Simulation summary

1. NaBiTi2O6 in C2/m: DFT-LDA (remark: doubtful) conduction-band effective mass 1.58 m₀
2. Sn4Ge3Si5 in Cm, +2% biaxial strain in the (010) plane: DFT-LDA mean atomic volume 27.4 Å³/atom
3. IrAg3 in Pmm2: DFT (PBE) electronic density of states near the Fermi level (within about 0.2 eV) 0.640 states/eV per atom, degree of spin polarisation around EF -3.45 %, maximum local spin moment 0.588 Bohr magnetons
4. Ta4Co6RhCu in Cm: DFT (PBEsol) mean bond length between the Rh site and its 12 nearest neighbours 2.609 angstrom
5. Pb2ZrTiO6 in P4mm, -0.5% biaxial strain in the (001) plane: DFT-LDA (remark: doubtful) conduction-band effective mass 0.79 m₀
6. Sb2GaP2As in Imm2: DFT (PBEsol) theoretical density 5.971 g/cm³, average nearest-neighbour interatomic distance 2.634 angstrom, cell parameter a 3.877 angstrom, unit-cell edge length b 16.41 angstrom, unit-cell parameter c 3.934 angstrom, mean bond length between the Sb site and its 4 nearest neighbours 2.710 angstrom
7. half-Heusler LuNiBi in F-43m, -1.5% biaxial strain in the (001) plane: DFT (PBE) ΔE vs. the undeformed cell 5.889 meV per atom, mean in-plane stress σ∥ (positive = tensile) -2.864 GPa
8. W3CrCu2B in Fd-3m: DFT (PBE) mean atomic volume 12.9 Å³/atom
9. Pt6AgZn in P4/mmm: PET-OMAD-S (machine-learned potential) single-crystal elastic constant C44 92.00 GPa
10. Sr2ZrHfO6 in Amm2: DFT (PBEsol) ΔHf -3.42 eV per atom
11. Sc3InAlN5 in Cm, +2.4% biaxial strain in the (100) plane: DFT (PBE) mh* (harmonic average over directions) 0.605 m₀, ΔE vs. the undeformed cell 15.34 meV per atom, mean in-plane stress σ∥ (positive = tensile) 8.816 GPa
12. W3S5Te, sheet: DFT (r2SCAN) (remark: doubtful) CBM depth below vacuum 3.26 eV
13. LaAuIn in P-62m: DFT (r2SCAN) electronic density of states near the Fermi level (within about 0.2 eV) 0.441 states/eV per atom
14. TaVO5 in I4mm: DFT (PBEsol) ΔHf -2.43 eV per atom
15. Pd3Ni5Si8 in Pm, -3% biaxial strain in the (010) plane: DFT (PBE) calculated band gap Eg 0.00 eV
16. V2GaN MAX phase, -2% uniaxial strain along [0001]: DFT (PBE) calculated band gap Eg 0.00 eV
17. GaAlP2 in R3m: DFT (PBE) mean atomic volume 20.9 Å³/atom
18. RuCoSn2 in P21, -0.5% biaxial strain in the (010) plane: DFT (PBE) cell parameter a 5.095 angstrom, unit-cell edge length b 5.170 angstrom, unit-cell parameter c 5.119 angstrom, theoretical density 9.788 g/cm³, average nearest-neighbour interatomic distance 2.632 angstrom, shortest center-to-vertex distance in the Ru coordination polyhedron 2.643 angstrom
19. TiTaO4 in P-421m, -1.5% biaxial strain in the (001) plane: SCAN maximum local spin moment 0.831 Bohr magnetons
20. TaWSe4 in P-6m2: MACE-MPA-0 (machine-learned potential) (remark: doubtful: it includes the strain energy of another functional's geometry) ΔHf -0.68 eV per atom
21. BaTiO3 in Amm2: hybrid DFT (HSE06) calculated band gap Eg 3.60 eV; vs lab value: BaTiO3 (P4mm): band gap = 3.25 eV
22. ordered GaTe0.75Se0.25 in P-6m2: PBE+D3(BJ) bulk modulus B0 27 GPa
23. bixbyite In2O3: DFT-LDA (remark: doubtful: it includes the strain energy of another functional's geometry) ΔHf -1.94 eV per atom; vs lab value: formation enthalpy = -927.4 kJ/mol (298 K)
24. Sn2Ge2Se3Te in Pm: rev-vdW-DF2 mean atomic volume 26.7 Å³/atom
25. SnGeSi2O8 in Imm2: DFT (r2SCAN) conduction-band effective mass 0.33 m₀
26. MoTeSe in P3m1: rev-vdW-DF2 mean atomic volume 22.8 Å³/atom
27. Mg4Bi2Se in P4/mmm: DFT (PBEsol) electronic density of states near the Fermi level (within about 0.2 eV) 0.381 states/eV per atom
28. GeP, sheet, -1.2% biaxial strain in its plane: PW91 ionization energy 5.52 eV
29. NiAl in R-3m: EAM (force field) mean atomic volume 12.2 Å³/atom; vs lab value: NiAl (Pm-3m): volume = 11.96 Å³/atom (diffraction)
30. Fe2MnAlO6 in P4/mmm, at 8 GPa: DFT (PBEsol) electronic density of states near the Fermi level (within about 0.2 eV) 0.786 states/eV per atom, degree of spin polarisation around EF -40.87 %, maximum local spin moment 3.646 Bohr magnetons
31. ordered Li0.8Na0.2F in I4/mmm: DFT (r2SCAN) (remark: doubtful: it includes the strain energy of another functional's geometry) ΔHf -3.13 eV per atom
32. Be5Pd in F-43m, -1% biaxial strain in the (110) plane: PET-OMat-S (machine-learned potential) mean atomic volume 8.8 Å³/atom